Calculated properties

| formula | space group | experiment | theory | mean atomic volume [Å^3/atom] |
|---|---|---|---|---|
| InGa2N3 | Cm, No. 8 | - | SCAN | 12.7 |
| GaBNSb | R3m, No. 160 | - | PBEsol | 15.0 |
| ScAlO3 perovskite | Pnma | volume 9.30 Å³/atom (293 K, diffraction) | rigid-ion Morse (force field) | 9.5 |
| YSc2GaN4 | P1, No. 1 | - | PBEsol | 11.7 |
| Zn6STe5 | P1, No. 1 | - | Stillinger-Weber (force field) | 26.8 |
| HfTiO4 | P2/c | - | optB88-vdW | 12.9 |
| CdZnP2S6 | C2 | - | PBE+D3(BJ) | 20.4 |
| MgAg2SiTe4 | C2, No. 5 | - | PBEsol | 30.2 |
| MgCd2In2SiO8 | Cm, No. 8 | - | SevenNet-0 (machine-learned potential) | 13.2 |
| CoIrPdNi5Si8 | Pm | - | r²SCAN | 12.5 |
| monoclinic InGaO3 | C2/m, No. 12 | InGaO3 (P63/mmc): volume 11.42 Å³/atom (diffraction) | r²SCAN | 12.3 |
| Co2SiGe | P21, No. 4 | - | LDA | 11.1 |
| KRb2AgCr2O8 | P-3m1, No. 164 | - | PBE | 17.6 |
| SnPb2SiGe4 | I-4, No. 82 | - | PBEsol | 27.8 |
| hexagonal Na3Bi | P63/mmc, No. 194 | - | MACE-MPA-0 (machine-learned potential) | 31.6 |
| BiSbTe3 | R3m, No. 160 | - | PET-OMat-S+D3(BJ) (machine-learned potential) | 32.9 |
| Mo3SSe4Te | Cm, No. 8 | - | PET-OMat-S+D3(BJ) (machine-learned potential) | 20.2 |
| Cu3TaSe3S | R3m, No. 160 | - | r²SCAN | 22.2 |
| InSe | Pnnm | - | PET-MAD-S 1.6+D3(BJ) (machine-learned potential) | 26.5 |
| Zn2TiSnO6 | R3, No. 146 | - | PBEsol | 10.9 |
| CdHgS2 | R3m, No. 160 | - | PET-OMat-S (machine-learned potential) | 26.6 |
| Ge2SbBiSe5 | P3m1, No. 156 | - | LDA | 24.0 |
| Cs2HgS2 | Pbam | - | PBEsol | 36.1 |
| SrCaSn | Pnma, No. 62 | volume 35.12 Å³/atom (diffraction) | PBEsol | 33.8 |
| LaGe2TaO8 | I-4m2, No. 119 | - | PBEsol | 12.7 |
| InHF2 | P4/mmm, No. 123 | - | PET-MAD-S 1.6 (machine-learned potential) | 16.2 |
| AlSb | - | volume 28.86 Å³/atom (diffraction) | PBEsol | 29.2 |
| Sm | R-3m | volume 33.12 Å³/atom (diffraction) | MACE-MPA-0 (machine-learned potential) | 33.9 |
| CoAgAl2 | P4mm, No. 99 | - | PBEsol | 14.1 |
| Zr3Al | Pm-3m | volume 21.18 Å³/atom (diffraction) | PBE | 21.0 |
| zincblende SiGe | F-43m, No. 216 | - | CHGNet 0.3.0 (machine-learned potential) | 22.1 |
| InAlO3 | R32, No. 155 | - | SevenNet-l3i5 (machine-learned potential) | 10.9 |